DFT results

At the DFT-PBEsol level, hexagonal Be (beryllium) (space group P63/mmc, no. 194) (at 10 GPa) (remark: doubtful) shows a ρ_ab (phonon-limited, 300 K) of 2.534 μΩ-cm. Experimentally, Be (α, hcp, P63/mmc) at ambient pressure has a resistivity of 3.13 μΩ cm (in the basal plane, 298 K). According to DFT-PBEsol, rhombohedral CaGe2 (calcium digermanide) (space group R-3m, no. 166) (on the lattice of CaSi2) has a ρ_ab (phonon-limited, 300 K) of 52.26 μΩ-cm, a phonon resistivity ρ_ph parallel to c at T = 300 K of 26.75 μΩ-cm, an electron-phonon coupling parameter of 0.180 and an electron mean free path λ (300 K) of 12.61 nm. At the DFT-PBEsol level, tetragonal ordered Hf0.5Ti0.5N (space group P4/mmm, no. 123) (1 + 1 superlattice) (remark: doubtful) shows a ρ_ab (phonon-limited, 300 K) of 20.59 μΩ-cm, a phonon resistivity ρ_ph parallel to c at T = 300 K of 16.80 μΩ-cm and an electron-phonon coupling parameter of 0.877. According to DFT-r2SCAN, tetragonal titanium(II) hydride has a ρ_ab (phonon-limited, 300 K) of 22.97 μΩ-cm, a phonon resistivity ρ_ph parallel to c at T = 300 K of 21.40 μΩ-cm, an electron-phonon coupling parameter of 0.242 and an electron mean free path λ (300 K) of 7.853 nm. Experimentally, TiH2 (Fm-3m) has a resistivity of 71 μΩ cm (polycrystal, 298 K, AC impedance at 10 Hz). According to DFT-PBEsol, tetragonal RuO2 (ruthenia) (space group P42/mnm, no. 136) has a ρ_ab (phonon-limited, 300 K) of 39.17 μΩ-cm, a phonon resistivity ρ_ph parallel to c at T = 300 K of 40.55 μΩ-cm, an electron-phonon coupling parameter of 0.929 and an electron mean free path λ (300 K) of 4.366 nm. In the lab, it shows a resistivity of 35 μΩ cm (rutile, 300 K) and a resistivity of 36 μΩ cm (along c, 295 K, AC four-probe). According to DFT-PBEsol, tetragonal GaCuTi2 (space group P4/mmm, no. 123) (on the lattice of Ti2CuAl) has a ρ_ab (phonon-limited, 300 K) of 25.66 μΩ-cm, a phonon resistivity ρ_ph parallel to c at T = 300 K of 40.69 μΩ-cm, an electron-phonon coupling parameter of 0.425 and an electron mean free path λ (300 K) of 4.443 nm. At the DFT-PBEsol level, hexagonal Pd5Sr (space group P6/mmm, no. 191) shows a ρ_ab (phonon-limited, 300 K) of 20.55 μΩ-cm, a phonon resistivity ρ_ph parallel to c at T = 300 K of 15.97 μΩ-cm, an electron-phonon coupling parameter of 0.352 and an electron mean free path λ (300 K) of 6.629 nm. According to DFT-r2SCAN, MoP (space group P-6m2) has a ρ_ab (phonon-limited, 300 K) of 12.52 μΩ-cm, a phonon resistivity ρ_ph parallel to c at T = 300 K of 9.101 μΩ-cm, an electron-phonon coupling parameter of 0.278 and an electron mean free path λ (300 K) of 10.65 nm. At the DFT-PBEsol level, rock-salt indium(II) telluride (-3% biaxial strain in the (111) plane) shows a ρ_ab (phonon-limited, 300 K) of 17.49 μΩ-cm, a phonon resistivity ρ_ph parallel to c at T = 300 K of 15.47 μΩ-cm, an electron-phonon coupling parameter of 0.622 and an electron mean free path λ (300 K) of 7.144 nm. In the lab, unstrained InTe (Fm-3m) shows an electron–phonon coupling constant of 0.78 (polycrystal, by McMillan's formula, McMillan equation from Tc and calorimetric Debye temperature). According to DFT-PBEsol, AuGa2 (space group Fm-3m) (+1.5% uniaxial strain along [001]) has a ρ_ab (phonon-limited, 300 K) of 9.785 μΩ-cm, a phonon resistivity ρ_ph parallel to c at T = 300 K of 9.281 μΩ-cm, an electron-phonon coupling parameter of 0.518 and an electron mean free path λ (300 K) of 11.40 nm. In experiments on unstrained AuGa2 (Fm-3m), the resistivity is 13 μΩ cm (295 K, quoted from Jan et al.). In experiments on unstrained AuGa2 (fluorite, Fm-3m), the electron–phonon coupling constant is 0.442 (single crystal, by McMillan's formula, from measured Tc, assuming mu* = 0.1). According to DFT-PBEsol, trigonal Cu2Pt (space group P-3m1, no. 164) has a ρ_ab (phonon-limited, 300 K) of 2.678 μΩ-cm, a phonon resistivity ρ_ph parallel to c at T = 300 K of 3.091 μΩ-cm, an electron-phonon coupling parameter of 0.132 and an electron mean free path λ (300 K) of 30.95 nm. According to DFT-r2SCAN, tetragonal NiZr2 (space group I4/mcm, no. 140) has a ρ_ab (phonon-limited, 300 K) of 74.53 μΩ-cm, a phonon resistivity ρ_ph parallel to c at T = 300 K of 110.1 μΩ-cm, an electron-phonon coupling parameter of 0.747 and an electron mean free path λ (300 K) of 2.215 nm. According to DFT-r2SCAN, hcp hafnium metal (space group P63/mmc, no. 194) has a ρ_ab (phonon-limited, 300 K) of 27.74 μΩ-cm, a phonon resistivity ρ_ph parallel to c at T = 300 K of 26.35 μΩ-cm, an electron-phonon coupling parameter of 0.383 and an electron mean free path λ (300 K) of 5.541 nm. Experimentally, Hf (P63/mmc) has a resistivity of 32 μΩ cm (hexagonal, single crystal, in the basal plane, 273 K), a resistivity of 32.7 μΩ cm (hexagonal, single crystal, along c, 273 K) and an electron–phonon coupling constant of 0.34 (by McMillan's formula, from Tc and Debye temperature, mu* = 0.13). At the DFT-PBEsol level, hexagonal rhenium diboride (+0.5% uniaxial strain along [0001]) shows a ρ_ab (phonon-limited, 300 K) of 12.30 μΩ-cm, a phonon resistivity ρ_ph parallel to c at T = 300 K of 2.895 μΩ-cm, an electron-phonon coupling parameter of 0.223 and an electron mean free path λ (300 K) of 17.74 nm. According to DFT-PBEsol, niobium tin carbide MAX phase (space group P63/mmc, no. 194) has a ρ_ab (phonon-limited, 300 K) of 12.19 μΩ-cm, a phonon resistivity ρ_ph parallel to c at T = 300 K of 25.61 μΩ-cm, an electron-phonon coupling parameter of 0.404 and an electron mean free path λ (300 K) of 7.807 nm. Measurements on Nb2SnC (P63/mmc) find a resistivity of 57.7 μΩ cm (211 MAX phase, 300 K). According to DFT-PBEsol, C15 Zn2Zr (space group Fd-3m, no. 227) (-3% uniaxial strain along [001], other dimensions held) has a ρ_ab (phonon-limited, 300 K) of 63.88 μΩ-cm, a phonon resistivity ρ_ph parallel to c at T = 300 K of 64.18 μΩ-cm and an electron mean free path λ (300 K) of 1.792 nm. At the DFT-r2SCAN level, sudburyite (palladium monoantimonide) shows a ρ_ab (phonon-limited, 300 K) of 14.09 μΩ-cm, a phonon resistivity ρ_ph parallel to c at T = 300 K of 15.78 μΩ-cm, an electron-phonon coupling parameter of 0.531 and an electron mean free path λ (300 K) of 7.595 nm. According to DFT-r2SCAN, 3C-metallic silver (-2% biaxial strain in the (001) plane) has a ρ_ab (phonon-limited, 300 K) of 1.715 μΩ-cm, a phonon resistivity ρ_ph parallel to c at T = 300 K of 1.752 μΩ-cm, an electron-phonon coupling parameter of 0.137 and an electron mean free path λ (300 K) of 50.63 nm. Experiment gives unstrained Ag (Fm-3m) a resistivity of 1.6 μΩ cm (300 K) and an electron–phonon coupling constant of 0.1 (point-contact (transport-like) lambda, free-electron model, point-contact spectroscopy). Experiment gives unstrained Ag (fcc, Fm-3m) a resistivity of 1.63 μΩ cm. According to DFT-PBEsol, VN (space group P-62m) has a ρ_ab (phonon-limited, 300 K) of 16.60 μΩ-cm, a phonon resistivity ρ_ph parallel to c at T = 300 K of 25.30 μΩ-cm, an electron-phonon coupling parameter of 0.201 and an electron mean free path λ (300 K) of 11.65 nm. When VN (Fm-3m) is measured, the resistivity is 85 μΩ cm (295 K, handbook value) and the electron–phonon coupling constant is 0.54 (by McMillan's formula, Coulomb parameter 0.11). When VN (fcc, Fm-3m) is measured, the resistivity is 85 μΩ cm. According to DFT-r2SCAN, Nb2MoN3 (space group P-6m2) has a ρ_ab (phonon-limited, 300 K) of 49.55 μΩ-cm, a phonon resistivity ρ_ph parallel to c at T = 300 K of 59.34 μΩ-cm, an electron-phonon coupling parameter of 1.343 and an electron mean free path λ (300 K) of 4.188 nm. According to DFT-PBEsol, alpha-titanium (at 3 GPa) has a ρ_ab (phonon-limited, 300 K) of 50.23 μΩ-cm, a phonon resistivity ρ_ph parallel to c at T = 300 K of 47.42 μΩ-cm, an electron-phonon coupling parameter of 0.646 and an electron mean free path λ (300 K) of 2.618 nm. Experimentally, Ti (P63/mmc) at ambient pressure has a resistivity of 45.35 μΩ cm (single crystal, in the basal plane, 273 K), a resistivity of 48 μΩ cm (single crystal, along c, 273 K) and an electron–phonon coupling constant of 0.38 (empirical, from tunnelling, Tc and specific heat). According to DFT-PBEsol, Al3Ag (space group P4/mmm) (on the lattice of Ru3Ag) has a ρ_ab (phonon-limited, 300 K) of 2.679 μΩ-cm, a phonon resistivity ρ_ph parallel to c at T = 300 K of 4.539 μΩ-cm, an electron-phonon coupling parameter of 0.256 and an electron mean free path λ (300 K) of 26.28 nm. At the DFT-r2SCAN level, D022 tantalum trialuminide (remark: doubtful) shows a ρ_ab (phonon-limited, 300 K) of 22.66 μΩ-cm, a phonon resistivity ρ_ph parallel to c at T = 300 K of 23.72 μΩ-cm, an electron-phonon coupling parameter of 0.107 and an electron mean free path λ (300 K) of 34.14 nm. Experimentally, it has a resistivity of 141.9 μΩ cm. According to DFT-PBEsol, hexagonal AlTi2N (space group P63/mmc, no. 194) (+2.4% biaxial strain in the (0001) plane, other dimensions held) has a ρ_ab (phonon-limited, 300 K) of 19.63 μΩ-cm, a phonon resistivity ρ_ph parallel to c at T = 300 K of 26.56 μΩ-cm, an electron-phonon coupling parameter of 0.294 and an electron mean free path λ (300 K) of 7.516 nm. Experimentally, unstrained AlTi2N (MAX phase, P63/mmc) has a resistivity of 25 μΩ cm (300 K, residual resistivity ratio 8.5). According to DFT-r2SCAN, AlB2-type YB2 (space group P6/mmm) (at 3 GPa) has a ρ_ab (phonon-limited, 300 K) of 13.45 μΩ-cm, a phonon resistivity ρ_ph parallel to c at T = 300 K of 15.13 μΩ-cm, an electron-phonon coupling parameter of 0.407 and an electron mean free path λ (300 K) of 10.12 nm. Experimentally, YB2 (P6/mmm) at ambient pressure has a resistivity of 39 μΩ cm (single crystal, in the basal plane, 293 K) and a resistivity of 39 μΩ cm (300 K). At the DFT-PBEsol level, trigonal MoNbCSi (space group P3m1, no. 156) (on the lattice of WMoCSi) (remark: doubtful) shows a ρ_ab (phonon-limited, 300 K) of 91.52 μΩ-cm, a phonon resistivity ρ_ph parallel to c at T = 300 K of 82.33 μΩ-cm, an electron-phonon coupling parameter of 1.217 and an electron mean free path λ (300 K) of 1.461 nm. At the DFT-PBEsol level, hexagonal MoHfN2 (space group P-6m2, no. 187) (remark: doubtful) shows a ρ_ab (phonon-limited, 300 K) of 123.3 μΩ-cm, a phonon resistivity ρ_ph parallel to c at T = 300 K of 155.1 μΩ-cm, an electron-phonon coupling parameter of 2.108 and an electron mean free path λ (300 K) of 0.931 nm. According to DFT-PBEsol, tetragonal Mo3Ta (space group P4/mmm, no. 123) (on the lattice of WMo3) has a ρ_ab (phonon-limited, 300 K) of 3.988 μΩ-cm, a phonon resistivity ρ_ph parallel to c at T = 300 K of 4.072 μΩ-cm, an electron-phonon coupling parameter of 0.258 and an electron mean free path λ (300 K) of 19.57 nm. At the DFT-PBEsol level, tetragonal TaHfCN (space group P4/mmm, no. 123) shows a ρ_ab (phonon-limited, 300 K) of 15.18 μΩ-cm, a phonon resistivity ρ_ph parallel to c at T = 300 K of 15.41 μΩ-cm, an electron-phonon coupling parameter of 0.759 and an electron mean free path λ (300 K) of 4.957 nm. At the DFT-PBEsol level, tetragonal TiWC (space group I-4m2, no. 119) shows a ρ_ab (phonon-limited, 300 K) of 43.54 μΩ-cm, a phonon resistivity ρ_ph parallel to c at T = 300 K of 48.63 μΩ-cm, an electron-phonon coupling parameter of 0.391 and an electron mean free path λ (300 K) of 3.654 nm. According to DFT-r2SCAN, hexagonal tantalum diboride has a ρ_ab (phonon-limited, 300 K) of 11.74 μΩ-cm, a phonon resistivity ρ_ph parallel to c at T = 300 K of 11.67 μΩ-cm, an electron-phonon coupling parameter of 1.109 and an electron mean free path λ (300 K) of 5.594 nm. When it is measured, the resistivity is 14 μΩ cm (298 K, probably sintered sample) and the resistivity is 14 μΩ cm. According to DFT-PBEsol, NbSiAs (space group P4/nmm) (remark: doubtful: the k-mesh, or the interpolation on it, may be too coarse) has a ρ_ab (phonon-limited, 300 K) of 35.78 μΩ-cm, a phonon resistivity ρ_ph parallel to c at T = 300 K of 47.37 μΩ-cm, an electron-phonon coupling parameter of 0.164 and an electron mean free path λ (300 K) of 14.36 nm. When NbSiAs (P4/nmm) is measured, the resistivity is 410 μΩ cm (300 K).